NiAgAl2 [R3m] was studied in EAM (force field) (remark: doubtful: it relaxed to a cell whose proportions differ from the given one's by over 8%), where its volume per atom equals 15.5 Å³/atom.
Al1 C5 Ta3 Zr1 [R3m, rhombohedral] (-2.25% [0001] uniaxial strain) was studied in WC, where its electronic density of states near the Fermi level (within about 0.2 eV) equals 0.226 states/eV per atom.
Hf1 Pd1 Te4 [P2/m, monoclinic] was studied in r2SCAN (remark: doubtful: it includes the strain energy of another functional's geometry), where its formation energy from the elements equals -0.56 eV per atom.
Within PBEsol, Ir1 Ni1 Ru2 Si8 [P2/m, monoclinic] (-1% biaxial strain parallel to (001)) is found to have a volume per atom of 14.4 Å³/atom.
Within PBE+D3(BJ), O2 Sb1 Tl1 [P4mm, tetragonal] (-1.5% biaxial strain parallel to (001)) is found to have a relative change in the (001) interplanar spacing of 1.780 %.
A 2D slab of hafnium diselenide (HfSe2) (at the lattice parameters of HfS2) was studied in HSE06, where its E_vac − E_CBM equals 4.90 eV.
Within HSE06, Cu2GaAlO4 [P2/m] is found to have a calculated energy gap of 2.79 eV. As measured, CuAl0.5Ga0.5O2 (alloy, R-3m) has a band gap of 2.84 eV (optical absorption).
Mo1 O5 W1 [I4mm, tetragonal] (at 3 GPa) was studied in r2SCAN, where its electronic density of states near the Fermi level (within about 0.2 eV) equals 0.373 states/eV per atom.
Within r2SCAN, O3 Pb1 V1 [P4mm, tetragonal] is found to have a lattice parameter a of 3.791 Å, a lattice parameter c of 4.732 Å, a volumetric mass density of 7.476 g/cc, a mean nearest-neighbour (NN) spacing of 1.937 Å, a shortest O–X distance (X in the first shell) of 1.659 Å and a maximum distance from O to its first-shell neighbors of 1.982 Å. In experiments on it, a = 3.8, c = 4.67 Å (layered tetragonal perovskite, powder, diffraction).
Within PBEsol, Co2 Mn1 [P-3m1, trigonal] (at 2.5 GPa) is found to have an electronic density of states near the Fermi level (within about 0.2 eV) of 1.510 states/eV per atom and an average band velocity magnitude at E_F of 2.911 10⁵ m/s.
rhombohedral germanium selenide was studied in PBE, where its volume per atom equals 23.9 Å³/atom. Experimentally, GeSe (Pnma) has a volume of 22.57 Å³/atom (diffraction).
Within rev-vdW-DF2, Al7 As4 Sb3 [R3m, rhombohedral] is found to have an electron effective mass of 0.09 m_0.
Within PBEsol, Ru1 S1 Te1 [Cm, monoclinic] (+2% biaxial strain parallel to (001)) is found to have a volume per atom of 20.1 Å³/atom.
Al1 As1 Ga1 N1 [Cm, monoclinic] was studied in r2SCAN, where its electronic density of states near the Fermi level (within about 0.2 eV) equals 0.106 states/eV per atom.
Within PBEsol, rock-salt SnAs [Fm-3m] is found to have an electronic density of states near the Fermi level (within about 0.2 eV) of 0.319 states/eV per atom, an average band velocity magnitude at E_F of 14.83 10⁵ m/s, a direction-averaged Drude plasma frequency of 8.913 eV and a direction-averaged resistivity scaling figure of merit (ρ_0λ) of 9.252 10⁻¹⁶ Ω m².
Within PBEsol, a 2D slab of Mo1 Se4 W1 (ΔL/L_0 = +1.5% along the in-plane direction orthogonal to a shortest lattice vector, other dimensions clamped) is found to have a calculated direct band gap of 1.506 eV.
Within PBE+D3(BJ), Bi1 F10 P1 [P-1, triclinic] (+3% biaxial strain parallel to (010)) is found to have a lattice parameter a of 5.344 Å, a unit-cell edge length b of 5.353 Å, a lattice parameter c of 7.593 Å, a volumetric mass density of 3.777 g/cc, a mean nearest-neighbour (NN) spacing of 1.790 Å and a shortest Bi–X distance (X in the first shell) of 1.987 Å.
AlVC2 [P3m1] was studied in PBEsol, where its formation energy from the elements equals 0.15 eV per atom.
Within rigid-ion Morse (force field), Ge1 O6 Si2 [C222, orthorhombic] (+2.4% biaxial strain parallel to (100)) is found to have an E_strained − E_unstrained of 10.28 meV atom⁻¹ and an average in-plane stress (tensile positive) of 4.629 GPa.
Within PBE+D3(BJ), Hg1 Pb1 Se2 [P-6m2, hexagonal] (at 1 GPa) is found to have a volume per atom of 32.6 Å³/atom.
Within PBE, Fe1 Mo2 [Fmmm, orthorhombic] (+2% [001] uniaxial strain) is found to have a maximum distance from Fe to its first-shell neighbors of 3.127 Å and a strain averaged over the two transverse directions of -0.536 %.
Fe1 Ni3 [R-3m, rhombohedral] was studied in PET-OMat-S (machine-learned potential), where its volume per atom equals 11.0 Å³/atom. As measured, Fe1 Ni3 (Pm-3m) has a volume of 11.14 Å³/atom (diffraction).
Ta2AsP [Imm2] was studied in PBEsol, where its formation energy from the elements equals -0.80 eV per atom.
C2 Si1 Ti1 [P6_3mc, hexagonal] (at the lattice parameters of HfSiC2) was studied in GW (G₀W₀@PBE), where its calculated direct band gap equals 1.733 eV.
Within PBEsol, Bi1 Ca4 O1 Sb1 [I4mm, tetragonal] is found to have a directional harmonic mean hole mass ⟨1/m_h*⟩⁻¹ of 0.220 m_0.
Zr2InC MAX phase (+1.5% biaxial strain parallel to (0001)) was studied in MACE-MPA-0 (machine-learned potential), where its E_strained − E_unstrained equals 6.560 meV atom⁻¹ and its average in-plane stress (tensile positive) equals 3.689 GPa.
Bi4 I1 K1 O6 [P6/mmm, hexagonal] was studied in LDA, where its formation energy from the elements equals -1.09 eV per atom.
C1 Ge2 Si1 [P-6m2, hexagonal] was studied in rev-vdW-DF2 (remark: without LO-TO splitting), where its highest phonon wavenumber at q = 0 (without LO–TO splitting) equals 486 1/cm.
Within MACE-MPA-0+D3(BJ) (machine-learned potential), La1 Nb1 O6 Pb2 [Amm2, orthorhombic] (+1.5% biaxial strain parallel to (001)) is found to have a volume per atom of 18.0 Å³/atom.
Within LDA, Hf3 O8 Zr1 [P-4m2, tetragonal] (-1.5% (100) biaxial strain, out-of-plane dimension fixed) is found to have a calculated energy gap of 4.20 eV.
Ni2InSb [Pmma] was studied in PBE, where its lattice parameter a equals 5.114 Å, its unit-cell edge length b equals 4.002 Å, its lattice parameter c equals 6.888 Å, its volumetric mass density equals 8.339 g/cc and its mean nearest-neighbour (NN) spacing equals 2.587 Å.
Au2 In1 [Amm2, orthorhombic] (-1.5% biaxial strain parallel to (001)) was studied in PBE, where its calculated energy gap equals 0.00 eV.